{"compound": "(11-20) Ti2CN surface", "space_group": "R-3m", "system": "6.0 Å thick film", "method": "LDA", "density of states within about 0.2 eV of the Fermi level [states/eV per atom]": 0.552}
{"compound": "(1 0 0) Al2InAs3 surface", "space_group": "I-4m2", "system": "8.2 Å thick film", "method": "PBE+D3(BJ)", "remark": "doubtful: it includes the strain energy of another functional's geometry", "surface energy [J/m²]": 0.8}
{"compound": "L11 AgPt", "system": "Li replacing Ag (Li_Ag), 12.5% Li substitution", "method": "vdW-DF2", "density of states within about 0.4 eV of the Fermi level [states/eV per atom]": 0.427}
{"compound": "ullmannite-type PdSbSe", "method": "PET-MAD-S 1.6 (machine-learned potential)", "volume [Å³ per atom]": 22, "experiment": "volume 21.02 Å³/atom (diffraction)"}
{"compound": "barium titanate (BaTiO3)", "space_group": "Pmm2", "system": "C replacing O (C_O) (site 1 of 3), 8.33% C doping, +1.5% biaxial strain in the (100) plane", "method": "PBEsol", "lattice constant a [Å]": 4.006, "lattice constant b [Å]": 4.019, "lattice constant c [Å]": 4.097, "mean distance from the doped site to its 2 nearest neighbours [Å]": 2.090, "change in volume per atom [%]": 2.179}
{"compound": "Al4Sr", "space_group": "I4/mmm", "method": "PBE", "formation energy [eV per atom]": -0.2}
{"compound": "(0 1 0) Pd5PtSi3 surface", "space_group": "Amm2", "system": "22.2 Å thick film", "method": "r2SCAN", "work function [eV]": 4.7}
{"compound": "PtSnSe4", "space_group": "P2/m", "system": "nanosheet, 1L", "method": "rev-vdW-DF2", "ionization potential [eV]": 5.6}
{"compound": "SrSi2", "space_group": "P4132", "system": "(001) surface, 6.5 Å film", "method": "LDA", "remark": "doubtful: it includes the strain energy of another functional's geometry", "surface energy [J/m²]": 1.1}
{"compound": "RbCsO", "space_group": "I-4m2", "system": "neutral vacant Cs site (Va_Cs), -0.5% biaxial strain in the (001) plane, 24-atom supercell", "method": "AM05", "net spin moment of the cell [μB]": 1, "largest spin moment on one atom [μB]": 0.127}
{"compound": "ordered Hf0.5Ti0.5Ge", "space_group": "Amm2", "method": "r2SCAN", "remark": "doubtful", "density of states within about 0.4 eV of the Fermi level [states/eV per atom]": 0.444}
{"compound": "In3AlAg4Te8", "space_group": "C2", "method": "PET-OMat-S (machine-learned potential)", "shear modulus (Hill average) [GPa]": 13.48, "Young's modulus (Hill average) [GPa]": 36.05, "highest zone-centre vibration of the computed cell [cm⁻¹]": 282.6, "energy of mixing from AgInTe2 and AgAlTe2 in the I-42d structure [meV/atom]": 2.149, "Poisson's ratio (Hill average)": 0.337, "longitudinal speed of sound in a polycrystal [km/s]": 3.146}